First-principles data

crystal  space group  case  functional  remark  result  observed
3R-tungsten diselenide  -  -  rev-vdW-DF2  -  elastic stiffness constant C33 43.83 GPa; elastic stiffness constant C44 14.93 GPa; ν_VRH 0.214  -
GeSiC₂  R3m, #160  biaxially strained by +1% in the (0001) plane  DFT (PBEsol)  without LO-TO splitting  highest Γ-point phonon frequency 921 cm^-1  -
antifluorite diiridium phosphide  -  -  DFT (PBEsol)  -  average volume per atom 14.1 Å³ per atom  volume = 14.19 Å³/atom (diffraction)
TiSiC₂  P4̄m2, #115  biaxially strained by -2% in the (110) plane  DFT (PBE)  -  strain energy E_s 7.377 meV per atom; average in-plane stress (tensile positive) -5.151 GPa  -
Li₆BiSb  Pmmn, #59  (2,2) superlattice  DFT (PBEsol)  -  computed bandgap energy 0.48 eV  -
diamond cubic silicon  -  -  DFT (PBE)  without LO-TO splitting  highest Γ-point phonon frequency 502 cm^-1  highest zone-centre phonon = 520.4 cm⁻¹ (diamond cubic, Raman spectroscopy)
B1 lead selenide  -  ε_biax = -2.4% in the (001) plane, all other strains zero  DFT (PBEsol)  -  strain energy E_s 16.82 meV per atom; average in-plane stress (tensile positive) -4.058 GPa  -
B1 yttrium nitride  -  -  WC  doubtful: the gap is so narrow that the bands may be crossed or inverted  computed bandgap energy 0.09 eV  band gap = 1.5 eV
VNbCP  R3m  -  DFT (PBE)  -  computed bandgap energy 0.00 eV  -
TaIrRh₂  P4/mmm, #123  -  DFT (PBEsol)  without LO-TO splitting  highest Γ-point phonon frequency 225 cm^-1  -
InAl₂As₃  P3m1, #156  -  GW (G0W0 from PBE)  -  computed minimum vertical band gap 1.597 eV  -
lithium antimonide  Fm3̄m, #225  shear strain of +1.8% between the [001] and [110] directions  DFT (PBEsol)  -  lowest ω_opt(Γ) (< 0 if imaginary) 171.2 cm^-1  -